First-principles data

| compound | symmetry | system | functional | remark | average volume per atom [A^3/atom] | measured |
|---|---|---|---|---|---|---|
| ZrCu | No. 8 | under uniaxial strain of +1.6% in the [100] direction | EAM (force field) | doubtful: it relaxed to a cell whose proportions differ from the given one's by over 8% | 18.3 | - |
| Al5Ta3 | No. 47 | +2.4% isotropic strain within the (010) plane | r²SCAN | - | 16.5 | - |
| Ge2HfZrO6 | I4mm | at 6 GPa | r²SCAN | - | 13.2 | - |
| InMn4Nd7Si12 | No. 83 | - | GGA-PBE | - | 19.6 | - |
| GaAuSr2O4 | No. 123 | - | GGA-PBE | - | 15.2 | - |
| SnInAu | No. 38 | under uniaxial strain of -1% in the [001] direction | PET-OMAD-S (machine-learned potential) | - | 24.0 | - |
| ordered Ge1.5Si1.5N4 | No. 5 | +1.5% isotropic strain within the (001) plane | GGA-PBEsol | - | 10.6 | - |
| ordered In0.5Ga0.5Sb | No. 156 | - | MS2 | - | 31.4 | - |
| SnGeSi2O8 | No. 5 | - | GGA-PBE | - | 16.3 | - |
| TaAlS2Se2 | No. 6 | - | r2SCAN+D3(BJ) | - | 21.3 | - |
| Ni3Zn2Al | P4/mmm | -2.4% uniaxial strain along [110] | PET-OMAD-S (machine-learned potential) | - | 11.5 | - |
| CaCl2 | Fm-3m | - | GGA-PBE | - | 25.6 | CaCl2 (Pnnm): volume 28.09 Å³/atom (diffraction) |
| barium titanate (BaTiO3) | No. 38 | under uniaxial strain of +3% in the [010] direction | r²SCAN | - | 13.5 | unstrained BaTiO3 (Amm2): volume 12.85 Å³/atom (diffraction) |
| La4S5O | No. 8 | -3.6% isotropic strain within the (001) plane | GGA-PBE | - | 25.0 | - |
| ZnCdSi | No. 187 | - | optB88-vdW | - | 19.8 | - |
| ZnCd2S2Se | No. 156 | - | Stillinger-Weber (force field) | - | 23.8 | - |
| Ag5CuSn2 | Pm | +2% uniaxial strain along [010] | r²SCAN | - | 18.2 | - |
| K6SbPTe8 | Amm2 | - | PET-OMat-S (machine-learned potential) | - | 39.7 | - |
| platinum disulfide (PtS2) | No. 164 | - | r2SCAN+rVV10 | doubtful: it relaxed to a cell whose proportions differ from the given one's by over 8% | 18.7 | volume 18.26 Å³/atom (diffraction) |
| AlGaNSb | No. 160 | - | rev-vdW-DF2 | - | 18.4 | - |
| GaBP2 | No. 156 | -1% isotropic strain within the (0001) plane | SevenNet-0 (machine-learned potential) | - | 15.4 | - |
| β-germanium nitride | - | +1% isotropic strain within the (0001) plane | r2SCAN+D3(BJ) | - | 12.4 | - |
| PtCo2Fe | No. 25 | under uniaxial strain of +0.8% in the [010] direction | PET-OMat-S (machine-learned potential) | - | 12.5 | - |
| lanthanum tantalate (LaTaO4) | No. 13 | under uniaxial strain of +0.5% in the [001] direction | PET-OMat-S (machine-learned potential) | - | 14.1 | unstrained LaTaO4 (Cmc21): volume 13.63 Å³/atom (diffraction) |
| YScN2 | I41/amd | - | r²SCAN | - | 13.1 | - |
| ordered In0.5Al0.5N | No. 8 | under uniaxial strain of -1.5% in the [100] direction | DFT-LDA | - | 12.4 | - |
| ZnMgSi2O6 | No. 146 | P = 6 GPa | PET-OMAD-S (machine-learned potential) | - | 8.7 | - |
| P2Se | I41/amd | - | GGA-PBEsol | - | 17.2 | - |
| ordered Hf0.25Ti0.75Si | No. 6 | Pm configuration, 40% heteroatomic pairs | r²SCAN | - | 15.3 | - |
| orthorhombic zinc germanium nitride | - | - | PET-OMat-S (machine-learned potential) | - | 11.7 | volume 11.40 Å³/atom (diffraction) |
| Pb2Zr2Ca | No. 129 | - | GGA-PBEsol | - | 27.8 | - |
| lanthanum lutetium oxide (LaLuO3) | No. 156 | +0.75% isotropic strain within the (0001) plane | PBE+D3(BJ) | - | 14.7 | - |